DFT results

Experiment gives HfGeO4 (I41/a) a volume of 10.34 Å³/atom (diffraction). We ran SevenNet-l3i5 (machine-learned potential) on hafnium germanate (No. 115) and found that its V/N is 10.8 Å³/atom.
We ran PBE+D3(BJ) on AlCl3 (C2/m) (+2.4% biaxial strain in the (001) plane, other dimensions held) and found that its avg. NN distance r<sub>NN</sub> is 2.349 Å, its shortest bond length from Cl to its first coordination sphere is 2.349 Å and its longest Cl bond length in the first coordination shell is 2.350 Å.
In the lab, BN (P63/mmc) shows a volume of 9.04 Å³/atom (diffraction). We ran r2SCAN+rVV10 on h-boron nitride (No. 194) and found that its V/N is 8.9 Å³/atom.
We ran LAK on silver tantalate (No. 167) and found that its formation enthalpy is -2.39 eV per atom.